First-principles data

Compound, Symmetry, Case, lab value, Method, Remark, Volume per atom [Å^3/atom]
Al4P2AsSb, "Amm2, no. 38", -0.75% biaxial strain in the (001) plane, -, rSCAN, -, 22.9
AgAuS2, C2/m, -, -, r²SCAN, -, 21.1
CsRbV2As4, F-43m, -, -, PET-MAD-S 1.6 (machine-learned potential), -, 36.2
In2GaN3, "P-3m1, no. 164", -, -, GFN1-xTB (tight binding), -, 13.1
CsRbZn2As2, P-3m1, -, -, PET-OMat-S (machine-learned potential), -, 30.8
TiGeP2O, "Cc, no. 9", -, -, WC, doubtful: this method may have relaxed the cell to another structure than the given one, 18.9
Fr2K2OI2, "I4/mmm, no. 139", -, -, HSE06, -, 42.6
YSc2In2N5, "I4/mmm, no. 139", -, -, HSE06, -, 12.5
Ti3N, "R-3c, no. 167", -, -, HSE06, -, 13.6
InGa2BP4, "R3m, no. 160", -, -, HISS, -, 19.1
GeSi11C2, R3m, -0.8% uniaxial strain along [0001], -, SevenNet-0 (machine-learned potential), -, 17.1
Co2SbAsS2, "P2_1, no. 4", +2% uniaxial strain along [001], -, r²SCAN, -, 15.7
HgZn3Te4, "Pmm2, no. 25", -, -, HSE06, -, 30.5
Li3Lu3ZnAg2, "P-6, no. 174", -, -, r²SCAN, -, 20.6
MgZnPt2O6, "R3, no. 146", -, -, r2SCAN+D3(BJ), -, 10.5
B19 MoPt, -, -1% uniaxial strain along [001], -, r²SCAN, -, 15.1
Ti2CuAg3, P-6m2, -, -, r²SCAN, -, 16.0
Nb3Se2Te4, "P3m1, no. 156", at 4 GPa, -, LDA, -, 22.3
InAlP2, "P3m1, no. 156", -, -, r²SCAN, -, 23.0
VBiO5, C2/c, +1.5% biaxial strain in the (001) plane, -, PBEsol, -, 16.2
Nb4V2CN, "P-3m1, no. 164", -, -, r²SCAN, -, 14.3
anatase TiO2, I41/amd, +1% uniaxial strain along [110], "unstrained TiO2 (I41/amd): volume = 11.37 Å³/atom (298 K, diffraction)", GFN1-xTB (tight binding), -, 10.2
Nb4TiCN4, "P-6m2, no. 187", -, -, HSE06, -, 10.6
Sn2GeSiO8, "C2/m, no. 12", -, -, LDA, -, 10.1
In4Bi3SbS4, P1, -, -, rVV10, -, 30.5
CuIn4AlS8, "P-42m, no. 111", -, -, r²SCAN, -, 24.2
In3AlO6, "P-6m2, no. 187", -, -, r²SCAN, -, 12.3
GaAlN2, "P4/nmm, no. 129", +0.8% biaxial strain in the (001) plane, -, LDA, -, 8.8
Ta2CrCu, "Fm-3m, no. 225", -, -, LDA, -, 14.3
CdZnTe2, "I-42d, no. 122", -, -, vdW-DF-C09, -, 31.6
PbSb2O6-type calcium metaantimonate, -, -3% biaxial strain in the (0001) plane, "unstrained CaSb2O6 (P-31m): volume = 13.27 Å³/atom (294 K, diffraction)", PET-OMat-S+D3(BJ) (machine-learned potential), -, 13.1
Ba3InO4F, "I4/mcm, no. 140", -, -, PBEsol, -, 17.6